Simulation summary

Pt₅Au (P4/mmm, tetragonal) | DFT (r2SCAN) | average DOS within approximately ±0.4 eV of the Fermi level: 1.283 states/eV per atom
CuCr₅Se₈ (I4̄m2, tetragonal) | hybrid DFT (HSE06) | average DOS within approximately ±0.4 eV of the Fermi level: 0.157 states/eV per atom | spin polarization P close to the Fermi level: 80.18 % | largest atomic spin magnetic moment: 3.451 Bohr magnetons
LaCu2GeSi (I4mm) | HISS | average DOS within approximately ±0.4 eV of the Fermi level: 0.214 states/eV per atom
IrAl₃ (P6₃/mmc, hexagonal), Pt_Ir defect, with 25% platinum | optB88-vdW | average DOS within approximately ±0.4 eV of the Fermi level: 0.209 states/eV per atom
In3GaSb4 (C2), neutral Sb interstitial, 24-atom cell | OFR2 (remark: doubtful: a label or description may not fit the structure that was computed) | average DOS within approximately ±0.4 eV of the Fermi level: 0.423 states/eV per atom
Mg₄Ni₂PdCu (C2/m, monoclinic) | hybrid DFT (HSE06) | average DOS within approximately ±0.4 eV of the Fermi level: 0.360 states/eV per atom
Cu3Au-type Ni₃In, Cd_In defect, 1 in every 8 substituted | DFT (PBEsol) | average DOS within approximately ±0.4 eV of the Fermi level: 1.183 states/eV per atom | spin polarization P close to the Fermi level: -28.40 % | total spin magnetic moment of the cell: 5.889 Bohr magnetons | largest atomic spin magnetic moment: 0.267 Bohr magnetons
Ir₂PdZn₄ (I4/mmm, tetragonal), Pt_Pd defect, 1 in every 4 substituted | r2SCAN+SOC | average DOS within approximately ±0.4 eV of the Fermi level: 0.244 states/eV per atom
ZrTiTe₄ (P2/m, monoclinic), Ge_Te defect (next to 1 Ti and 2 Zr), 1 in every 16 substituted | optPBE-vdW | average DOS within approximately ±0.4 eV of the Fermi level: 0.464 states/eV per atom
L10 NiPt (P4/mmm, tetragonal) | optB88-vdW | average DOS within approximately ±0.4 eV of the Fermi level: 1.529 states/eV per atom | spin polarization P close to the Fermi level: -27.44 % | largest atomic spin magnetic moment: 0.615 Bohr magnetons [experiment: Ni0.5Pt0.5 (alloy, Fm-3m): ordered moment = 0.28 μB (for Ni, magnetic diffuse neutron scattering)]
Ag3Hg (Pm-3m), Sn substituting for Hg, 1 in 8 | DFT (PBEsol) | average DOS within approximately ±0.4 eV of the Fermi level: 0.268 states/eV per atom
Nb₂WSi₃C₆ (P3m1, trigonal), Nb_W (q = 0) defect, 48 atoms per supercell | hybrid DFT (HSE06) | average DOS within approximately ±0.4 eV of the Fermi level: 0.182 states/eV per atom